First-principles data

Compound  Symmetry  Case  Theory  Remark  Theoretical band gap [eV]  lab value
lithium copper platinum iodide LiCuPtI6  C2  -  HSE  -  0.83  -
NbTeI3  P2/c  -  r2SCAN+D4  -  0.70  -
CsCrO2  Fdd2  -  r2SCAN+U  -  0.00  -
potassium copper gold chloride K2CuAuCl6  I4/m  -  HSEsol  -  1.01  -
Sr2TaO3N  I4mm  -  r2SCANh  -  2.57  -
PbHgF3  I4/mmm  -  HSE  -  3.12  -
cesium magnesium trichloride  P63/mmc  -  DD-RSH-CAM with spin-orbit coupling  -  8.93  band gap = 8.5 eV
alphaII-vanadium oxyphosphate  -  -  r2SCAN+rVV10  -  1.84  -
lithium calcium phosphide Li4CaP2  R-3m  -  HSE  -  1.74  -
FeAlO2(OH)2  Pm  -  r²SCAN  -  1.93  -
strontium selenogallate  I-4  -  HSE  -  3.13  -
MgZrN2  I41/amd  -  HSE  -  1.61  -
iron vanadium molybdenum oxide FeVMoO7  P-1  -  r2SCAN+U  -  2.70  -
thorium rhodium arsenide ThRh6As4  P-6m2  -  GGA-PBEsol  -  0.00  -
Sc2W15Au3 intermetallic  P4/mmm  -  GGA-PBE  -  0.00  -
lithium silver indium selenide LiAgIn2Se4  P2221  -  HSE  -  1.67  -
BaGeS3  P21/c  -  HSE  -  2.62  -
CrTiO4  P2/c  -  GGA-PBE  -  0.00  -
Mg(OH)2·H2O  Cc  -  r2SCAN+D3  -  5.75  -
zinc tin selenide Zn2SnSe4  I-4  -  HSE  -  1.79  -
iron aluminum oxide Fe3AlO6  Pna21  -  HSE  -  3.50  -
MnRu2Te  Fm-3m  -  r²SCAN  -  0.00  -
BaCaP2S6  Pc  -  GGA-PBE  -  3.06  -
strontium zinc phosphide Sr2ZnP2  Cmc21  -  LAK  -  0.93  -
LiSiBO4  P1  -  DD-r2SCANH  -  10.91  -
lanthanum tungsten nitride  R-3c  NM calculation  r²SCAN  -  0.00  LaWN3 (R3c): band gap = 1.2 eV (powder)
Au3In2Sn4 intermetallic  P3m1  -  r²SCAN  -  0.00  -
Mn5AlTe8  P3m1  -  HSE  -  0.42  -
KSeO3  P321  -  HSE  -  3.56  -
erbium gallium oxide ErGaO3  Cmcm  -  HSE  4f levels left out  5.43  -
Be4Si2O7(OH)2  Cmc21  start: r²SCAN  GW (G₀W₀@r2SCAN)  -  9.73  -
cobalt nickel boride Co5Ni3B7  Pmm2  -  r²SCAN  -  0.00  -